Computed values

With r²SCAN, we obtain for Mg3OsO6 (space group R-3) a mean atomic volume of 10.8 A^3/atom.

In the lab, CaAl2O4 (P21/c) shows a formation enthalpy of -560 kcal/mol, or -3.47 eV/atom (298 K). Calculations on monocalcium aluminate-II with r²SCANh yield a formation energy per atom of -3.34 eV per atom.

Calculations on the (0 1 1) face of Fe13Sn2 (space group P-1) with r²SCAN yield a surface energy σ of 1.78 J m-2.

Experimentally, Ag2CdGeS4 (Pna21) has a band gap of 2.32 eV (UV/vis/NIR diffuse reflectance). With HSE06, we obtain for Ag2CdGeS4 (space group Pna2_1) a computed E_gap of 2.01 eV.